Q: What does DFT (PBE) give for Mn2HgSn (Pmmm)?
A: The net magnetic moment is 0.00 μB/atom.

Task: estimate the DFT (PBE) result for K3CrF7 (P4/mbm, #127) (ferromagnetically ordered).
Answer: net magnetic moment 0.18 μB/atom

Measurements on Co2MnGa (Fm-3m) find a saturation moment per atom of 1.018 μB (single crystal, 5 K, SQUID magnetometry).
Q: What does DFT (PBE) give for Heusler Co2MnGa (Fm-3m, #225)?
A: The net magnetic moment is 1.02 μB/atom.

Task: estimate the PBE+U result for BaCoInF7 (C2/c, #15).
Answer: net magnetic moment 0.00 μB/atom

Task: estimate the WC result for Cu2CoSnSe4 (Fmm2, #42).
Answer: net magnetic moment 0.00 μB/atom

Task: estimate the HSE03 result for an atomically thin sheet of CuSn3O4 (in-plane uniaxial ε = +6%, ⊥ shortest lattice translation).
Answer: net magnetic moment 0.12 μB/atom

Q: What does revPBE give for CoPt2Ni (Pmmm, #47) (+3% (100) biaxial strain)?
A: The net magnetic moment is 0.84 μB/atom.

Task: estimate the PBE+U result for KFe2O3 (C2/m).
Answer: net magnetic moment 0.17 μB/atom

Task: estimate the PBE+U result for Rb3MnCo2F9 (P63/mmc, #194).
Answer: net magnetic moment 0.73 μB/atom

In experiments on unstrained Ni3Fe (Cu3Au type, Pm-3m), the saturation moment per atom is 1.2 μB (ordered, approximate).
Q: What does revPBE give for Ni3Fe (C2/m, #12) (+0.5% (001) biaxial strain)?
A: The net magnetic moment is 1.18 μB/atom.

In experiments on CoPt (P4/mmm) at ambient pressure, the net moment is 1.2 μB/atom.
Task: estimate the DFT (r2SCAN) result for L10 CoPt (P4/mmm) (at 4.5 GPa).
Answer: net magnetic moment 1.21 μB/atom

Task: estimate the DFT-LDA result for TiCrI6 (R3, #146).
Answer: net magnetic moment 0.50 μB/atom